First-principles data

* η-Sn4Au (space group Ccce): MACE-MPA-0 (machine-learned potential) volume 26.2 Å³/atom [experiment: Sn4Au (Aea2): volume 24.84 Å³/atom (diffraction)]
* VCdBr4 (space group C2/m): PBEsol+SOC calculated band gap 0.62 eV
* ThLiNSe (space group R-3m), [11-20], [1-100] shear strain component = +6.75%: PBE0-1/3 calculated smallest direct gap 4.129 eV, energy relative to the unstrained cell 12.51 meV/atom, shear stress 3.134 GPa
* nickel diselenide (space group P-3m1), (0001) in-plane biaxial strain of +1.2%: r²SCAN+rVV10 calculated band gap 0.00 eV
* MgGa2S3Se (space group P1): r²SCANh calculated band gap 3.70 eV
* WNbCu3Al3 (space group P4mm): r²SCAN+rVV10+SOC volume 14.1 Å³/atom
* SrAu2AgGe (space group Imm2): PET-MAD-S 1.6 (machine-learned potential) shear modulus (Hill average) 16.92 GPa, Young's modulus (Hill average) 47.17 GPa, Poisson's ratio (Hill average) 0.394, longitudinal speed of sound in a polycrystal 3.123 km/s, transverse speed of sound in a polycrystal 1.307 km/s, elastic Debye temperature 156.6 K
* LuIn2GaN4 (space group P3m1): LDA calculated smallest direct gap 0.724 eV